- SrBe2N2 in I4/mcm, #140: HSE06@PBE calculated band gap 3.30 eV
- ZnGeN2 in R-3m, -3.6% biaxial strain in the (0001) plane: PBE0@PBE calculated band gap 2.98 eV [lab value: unstrained ZnGeN2 (Pna21): band gap 3.4 eV (direct)]
- AlB3N4 in P-4m2: PBEsol on HSE06 bands+SOC electron mobility at 300 K (mean over directions) 352.7 cm²/(V s), electron mobility at 300 K (in the basal plane) 273.0 cm²/(V s), electron mobility at 300 K (along c) 512.0 cm²/(V s), electron mobility at 300 K (in the strained plane, on average) 392.5 cm²/(V s), electron mobility at 300 K (normal to the strained plane) 273.0 cm²/(V s), hole mobility at 300 K (mean over directions) 52.51 cm²/(V s)
- alpha-Sn in Fd-3m, #227, ε_biax = -0.5% in the (001) plane: GFN1-xTB (tight binding) volume 34.3 Å³/atom [lab value: unstrained Sn (Fd-3m): volume 34.19 Å³/atom (diffraction)]
- B2 PdCu in Pm-3m, #221: r2SCAN bulk modulus 173 GPa
- sphalerite-type CdTe: PBE volume 36.3 Å³/atom [lab value: volume 34.01 Å³/atom (diffraction)]
- MgZnO2 in P-6m2, #187, ε_biax = +2% in the (0001) plane: PBEsol volume 11.4 Å³/atom
- AlBAs2 in P-4m2, #115, ε_biax = +2% in the (001) plane: PBEsol on HSE06 bands+SOC hole mobility at 300 K (mean over directions) 645.9 cm²/(V s), hole mobility at 300 K (in the strained plane, on average) 679.3 cm²/(V s)